First-principles data

According to the RPA on the rivals' mixture (on r²SCAN's orbitals), Au$_{2}$SrO$_{4}$ (I4$_{1}$/a, No. 88) has a RPA energy relative to competing phases of -222 meV/atom.

At the HSE06 level, Ag2HgSnSe4 (Pmn21) shows a calculated E$_{gap}$ of 0.4 eV.

At the r2SCAN level, an isolated Mn solute atom in Ni$_{3}$CoSi$_{4}$ (Pm, No. 6) shows a solution energy of Mn of 0.05 eV, a heat of solution of manganese at its solubility limit of 0.68 eV and a lattice volume change per dissolved manganese atom of 2.3 Å³.

At the r2SCAN level, NbTiYO$_{6}$ (P2$_{1}$/c, No. 14) shows an average volume per atom of 12 Å³ per atom.

At the r²SCAN+rVV10 level, WLu$_{6}$O$_{12}$ (R-3, No. 148) shows an E$_{form}$ of -3.7 eV atom⁻¹.

According to r2SCAN, Sn$_{4}$TiO$_{10}$ (P-1, No. 2) has a G of 102 GPa and an elastic modulus of 264 GPa.

At the r2SCAN level, Bi$_{5}$HfLa$_{3}$ (P6$_{3}$/mcm, No. 193) shows a net magnetization of 0.0 μB per atom.

According to r2SCAN, PrFe2Ge2 (I4/mmm) (remark: 4f moments left out) has a net magnetization of 1.1 μB per atom. As measured, it has a saturation moment per atom of 0.6 μB (in a saturating field, along c, 2 K, SQUID magnetisation at 55 kOe).